* Zr5Al2C3 (R-3m): PBEsol mean density of states in a window of roughly ±0.2 eV centred on E$_F$ 0.309 states/eV per atom, Hill shear modulus 105.0 GPa, Young's modulus E in the Hill approximation 253.1 GPa, elastic stiffness coefficient c$_{11}$ 303.2 GPa, elastic stiffness coefficient c$_{12}$ 73.98 GPa, elastic stiffness coefficient c$_{13}$ 72.55 GPa
* NdMn$_{2}$Si$_{2}$ (I4/mmm), +0.75% [110] uniaxial strain: PBEsol mean density of states in a window of roughly ±0.2 eV centred on E$_F$ 1.564 states/eV per atom, spin polarization P close to the Fermi level 54.57 %, largest local spin magnetic moment μ$_{spin}$ 2.860 μB, total energy per atom referenced to zero strain 0.476 meV atom⁻¹, uniaxial tensile stress (negative in compression) 1.515 GPa [experiment: unstrained NdMn2Si2 (I4/mmm): ordered moment = 2.83 μB (for Nd, 1.6 K, neutron diffraction)]
* Ag2BiSn (P-6m2): PET-MAD-S 1.6 (machine-learned potential) volume 23.6 Å^3/atom
* HFeS$_2$ (Pnnm): WC formation energy -0.45 eV/atom